First-principles data

With PBEsol barriers and modes in the five-frequency model, we obtain for Nb dissolved in Cu at 535°C under −0.3 GPa (remark: positive pressure is hydrostatic tension) a log10 of the solute's D in cm²/s of -13.96.

Calculations on MgN6TiW3 in P-31m with HSE06 yield a density of 10.49 g/cm³.

With r²SCAN+rVV10, we obtain for Ta2Se in P4/nmm a net magnetic moment of 0.0 μB/atom.

In the lab, CsSbF6 (R-3) shows a volume of 18.62 Å³/atom (diffraction). Calculations on CsSbF6 in R-3 with r2SCAN yield a volume of 18 Å³/atom.

With r²SCAN+D4, we obtain for CdI in C2/m a calculated band gap of 2.4 eV.

Calculations on As3NaRbRu3 in P4mm with r²SCAN+rVV10 yield a formation energy of -0.4 eV/atom.

Calculations on BCNiSm in P4/nmm with r2SCAN (remark: 4f moments left out) yield a net magnetic moment of 0.0 μB/atom.

Calculations on BaLi2Pt2 in I4/mmm with r2SCAN yield a formation energy of -0.6 eV/atom.

Calculations on beryllium molybdate (BeMoO4) in P3121 with r2SCAN yield an electronic permittivity by r2SCAN of 3.06.

Calculations on Ba5H3Pd2 in C2/m with r2SCAN yield a density of 5.08 g/cm³, a cohesive energy of 2.99 eV/atom and a states at Fermi level of 0.546 per eV per atom.

Calculations on Si: silicon with 1 B and 1 C added, in charge state +1, structure 2ae84d with r2SCAN yield an energy from the start of -2.45 eV.

Calculations on BeCN2 in P21/c with HSE06 yield a calculated least direct gap of 3.05 eV.

With r²SCAN+rVV10, we obtain for a (110)-oriented surface of Pd2ScTl in Fm-3m a surface energy of 1.4 J/m2.

With r²SCAN+rVV10, we obtain for InLiPbPt in F-43m a density of 11.46 g/cm³, an energy above competing phases of 124 meV/atom, a cohesive energy of 3.73 eV/atom and a states at Fermi level of 0.28 per eV per atom.

With Quantum ESPRESSO (PBE, equivalent core), we obtain for the H3CO–Si(NH)–O–Si–H surface dimer under +1.5% strain a O 1s shift of 0.34 eV, a Si 2p shift of the left atom of 1.86 eV and a Si 2p shift of the right atom of 1.23 eV.

With HSE (33% exact exchange) defect energies in mass-action equations, we obtain for ZnO grown in a hydrogen ambient (10^0 bar, 1300 °C, anion share 1) with Li at a doping level of 10^18 cm⁻³ and given a post-growth anneal at 800 °C (remark: hydrogen from H2 or its compound with the anion, whichever gives it the lower chemical potential) a Fermi level at 300 K of 0.506 eV, a log10 of the compensating charge per cm³ of 17.49, a log10 of the solubility per cm³ of 20.74 and a supersaturation of -0.674 eV.

With r2SCAN, we obtain for zirconium pyroarsenate (ZrAs2O7) in P21 a net magnetic moment of 0.0 μB/atom.

With r²SCAN+rVV10, we obtain for AcAlN2 in I-42d a formation energy of -1.4 eV/atom.

Calculations on potassium dihydrogen vanadate (KVO2(OH)2) in Fdd2 with DD-r²SCANH yield an excess of the least direct gap over the band gap by DD-r2SCANH of 0.00 eV.

Calculations on the (110) surface of BeTe in F-43m with band alignment in G0W0 (on r²SCAN's bands) yield an ionisation energy by G0W0 of 6.41 eV and an electron affinity by G0W0 at the most stable face of 3.18 eV.

Experimentally, SnI2 (layered 2H-PbI2 type (1T) monolayer, P-3m1) has a band gap of 2.9 eV (monolayer, film, scanning tunnelling spectroscopy). Experimentally, SnI2 (monoclinic, C2/m) has a density of 5285 kg/m³ (298 K). Calculations on tin(II) iodide (SnI2) in P-3m1 with HSE06+D3 yield a calculated least direct gap of 2.18 eV, a density of 5.33 g/cm³ and an energy above competing phases of -193 meV/atom.

With r2SCAN, we obtain for AcIrGaSn2 in I4mm a calculated band gap of 0.0 eV.

Calculations on C in Al30Ga12In6N48 at +1% strain with VASP (PBEsol, Makov-Payne) yield a (+/−) depth of 0.0799 eV, a correlation energy U of 1.60 eV and an optical ionisation energy of 0.908 eV.

With r2SCAN, we obtain for O9Si4Sr in P-6c2 a density of 3.43 g/cm³, an energy above competing phases of 32 meV/atom and a cohesive energy of 6.37 eV/atom.

Measurements on ZnSnF6 (R-3) find a volume of 13.55 Å³/atom (diffraction). With rev-vdW-DF2, we obtain for ZnSnF6 in R-3 a volume of 13 Å³/atom.

Calculations on Be-ZIF with Br at the 2-position and H at the 4- and 5-positions of the linker with our DFT code (PBE-D3) yield a stiffness under even strain of 15.9 GPa, a static permittivity of 2.33 and a density of 1.54 g/cm³.

Calculations on GeO2 grown in a hydrogen ambient (10^−2.5 bar, 1300 °C, anion share 1) with Al at a doping level of 10^15.6 cm⁻³ and given a post-growth anneal at 700 °C with VASP (PBEsol with hybrid band edges) (remark: hydrogen from H2 or its compound with the anion, whichever gives it the lower chemical potential) yield an acceptor level of 0.313 eV.

With r2SCAN, we obtain for P2Pd2Sm in I4/mmm a formation energy of -1.0 eV/atom.

With r²SCAN+rVV10, we obtain for a (0001)-oriented surface of LiNbTe2 in P63/mmc an ionization energy of 2.5 eV.

In experiments on K2WO4 (C2/m), the volume is 18.36 Å³/atom (diffraction). Calculations on K2WO4 in C2/m with r2SCAN yield a volume of 18 Å³/atom.

With HSE06, we obtain for NbS2Cl2 in P-1 a calculated least direct gap of 2.55 eV.

With r2SCAN, we obtain for N2TeZr2 in P-3m1 a formation energy of -1.6 eV/atom.